1. Fe2PtNi in No. 166, (10-10) slab, 6.8 Å film: GGA-PBEsol calculated band gap 0.00 eV
2. AuClF in No. 15: rVV10 calculated band gap 0.00 eV
3. NaLuSe2 in No. 166, (11-20) slab, 10.0 Å film: HSE calculated band gap 2.61 eV
4. ordered In0.8Ga0.2As in No. 119: LDA calculated band gap 0.00 eV [experiment: In0.8Ga0.2As (alloy, zinc blende, F-43m): band gap 0.51 eV (film, 300 K, photoluminescence)]
5. SrCuAsF in P4/nmm, (100) surface, 10.2 Å film: HSE calculated band gap 0.00 eV
6. Hf4ZrS4Se6 in Cm, sheet, 2 layers: HISS calculated band gap 1.72 eV
7. PbPo in Fm-3m, (001) surface, 13.1 Å film: HSE calculated band gap 1.17 eV
8. IrNiCuAl in F-43m, (110) surface, 6.2 Å film: HISS calculated band gap 0.00 eV
9. TiNbCo4Al2 in No. 123: rSCAN calculated band gap 0.00 eV
10. Ni2AgIn in P-3m1, (10-10) surface, 10.2 Å film: HSE calculated band gap 0.00 eV
11. NbNi2Al in No. 123: r2SCAN+rVV10 calculated band gap 0.00 eV [experiment: NbNi2Al (Heusler, Fm-3m): band gap 0 eV (a metal, no gap)]
12. NaBeP in No. 129, (100) slab, 7.5 Å film: HSE calculated band gap 1.84 eV
13. Mg2LaY2 in Cmcm, (001) surface, 8.2 Å film: r²SCAN calculated band gap 0.00 eV
14. InSnSb in No. 160, (11-20) slab, 4.2 Å film: r2SCAN+SOC calculated band gap 0.00 eV
15. Ta2NbMo8 in No. 12, (100) slab, 7.8 Å film: HSE12s calculated band gap 0.00 eV
16. BaSrZnAl in No. 160: HSE calculated band gap 0.00 eV